Simulation summary

linnaeite (tricobalt tetrasulfide), under biaxial strain of +2.25% in the (001) plane | PBEsol (remark: without LO-TO splitting) | maximum zone-center phonon frequency (no LO-TO splitting): 418 cm-1 [measured: Co3S4 (cubic thiospinel, Fd-3m): highest zone-centre phonon = 389 cm⁻¹ (film, Raman spectroscopy)]
ZnPbO2, sheet | LDA (remark: doubtful) | ionization potential (IP): 4.19 eV
Nb$_{2}$WRuO$_{8}$ (Cmm2, #35), under biaxial strain of +2% in the (001) plane | PBE | maximum first-shell Ru–neighbour separation r$_{max}$: 2.089 Å | relative change in the (001) interplanar spacing: -1.569 %
Ge$_{5}$Se$_{2}$Te$_{3}$ (R$\bar{3}$m, #166) | PET-OMat-S (machine-learned potential) | lowest optical phonon frequency at Γ (imaginary shown as negative): -102.6 cm-1
MoSeTe, freestanding sheet, isotropic in-plane strain of +0.75% | AM05 (remark: doubtful) | electron affinity χ: 4.77 eV
AlB$_{5}$N$_{6}$ (R32, #155), +1.6% [11$\bar{2}$0] uniaxial strain | PBE+D4 | calculated energy gap: 3.69 eV
SnPbO$_{3}$ (Amm2, #38), under biaxial strain of -3.6% in the (001) plane | LDA | volume: 12.7 Å3/atom [measured: unstrained SnPbO3 (Fd-3m): volume = 15.39 Å³/atom (diffraction)]
NaMg$_{4}$VO$_{7}$ (P6$_{3}$mc, #186) | PBE+U | maximum atom-resolved spin moment: 0.000 μ_B
ZrAg (Pm-3m) | PET-MAD-S 1.6 (machine-learned potential) | volume: 20.4 Å3/atom [measured: ZrAg (P4/nmm): volume = 19.85 Å³/atom (diffraction)]
Mn2CoO3 (Immm), -2.4% biaxial strain in the (001) plane | MACE-MPA-0 (machine-learned potential) | E$_{strained}$ − E$_{unstrained}$: 10.70 meV/atom | average in-plane stress (tensile positive): -6.411 GPa
GaY2N3 (P3m1) | r2SCAN | calculated lowest direct band-gap energy E$_{dir}$: 1.314 eV
Si2CGe (P3m1) | PW91 | calculated energy gap: 0.00 eV
β-dichromium nitride | PBE | ΔH$_{f}$: -0.52 eV atom⁻¹ [measured: formation enthalpy = -125.5 kJ/mol (hexagonal, 298 K)]
Ti$_{2}$CN (R$\bar{3}$m, #166) | PET-OMAD-S (machine-learned potential) | volume: 9.6 Å3/atom
rhombohedral LaGaO3 (R-3c) | SevenNet-l3i5 (machine-learned potential) | ΔH$_{f}$: -2.68 eV atom⁻¹
Zr5SiN8 (I-4) | PBEsol (remark: doubtful) | m$_{h}$* (harmonic average over directions): 1.533 m_e
W$_{2}$MoSi$_{6}$ (C222, #21) | PET-OMat-S+D3(BJ) (machine-learned potential) (remark: without LO-TO splitting) | maximum zone-center phonon frequency (no LO-TO splitting): 437 cm-1
PbAl2ZrO6 (R32) | rev-vdW-DF2 | m$_{h}$* (harmonic average over directions): 1.391 m_e
FePtPd2 (Fm-3m) | PBE | total magnetic moment per atom: 0.98 μB/atom
ScIn$_{3}$N$_{4}$ (Pm$\bar{3}$m, #221), +2.4% [111] uniaxial strain | LDA | lowest optical phonon frequency at Γ (imaginary shown as negative): 115.6 cm-1
V$_{2}$S$_{3}$Se, freestanding sheet, isotropic in-plane strain of +2% | HSEsol (remark: doubtful: the run may have ended in a false, metastable or unconverged electronic or spin state) | calculated energy gap: 0.65 eV
CdZnSeS (Pmm2, #25), under biaxial strain of -2% in the (001) plane | MACE-MPA-0 (machine-learned potential) | volume: 24.4 Å3/atom
HfTi$_{2}$N$_{3}$ (C2/m, #12), C2/m atomic arrangement | PBE | volume: 10.4 Å3/atom
GaAlNSb (R3m) | PBE | lowest optical phonon frequency at Γ (imaginary shown as negative): 68.20 cm-1